Simulation summary

PBEsol predicts that scandium cobalt germanide (Sc3Co2Ge3) [Cmcm, No. 63] (under biaxial strain of +1% in the (001) plane) has a DOS within ~0.4 eV of EF of 0.678 states/eV per atom, an elastic strain energy of 2.098 meV/atom and an average in-plane stress (tensile positive) of 2.197 GPa.
B3LYP gives Ge5Si3 [Cm, No. 8] (uniaxial strain ∥ [010]: -3%) (remark: doubtful: the k-points may have missed a band edge, or a crossing of bands) a theoretical bandgap of 1.12 eV.
PBEsol predicts that 2H-CuGaO2 [P63/mmc] (+1% biaxial strain in the (0001) plane) has an elastic strain energy of 1.891 meV/atom and an average in-plane stress (tensile positive) of 2.708 GPa.
PBE gives Cd2AsI [R3m, No. 160] a mean atomic volume of 36.0 Å³ per atom.
PBE0@PBE predicts that Janus SnSSe [P3m1] (at 1 GPa) has a theoretical bandgap of 1.98 eV. Experiment gives SnSSe (alloy, P-3m1) a band gap of 1.59 eV (nanostructure, diffuse reflectance).
MACE-MPA-0 (machine-learned potential) gives YNbO4 [P-421m] a mean atomic volume of 13.6 Å³ per atom. In experiments on YNbO4 (C2/c), the volume is 12.36 Å³/atom (diffraction).
vdW-DF-C09 predicts that WMoS2Se2 [P3m1, No. 156] (under biaxial strain of +1.5% in the (0001) plane) has a theoretical bandgap of 0.57 eV. Measurements on WMoS2Se2 (alloy, P63/mmc) find an optical gap of 1.74 eV (nanostructure, UV-Vis absorbance).
rev-vdW-DF2 gives Ge2Al2Se5 [P-3m1, No. 164] an E_form of -0.54 eV/atom.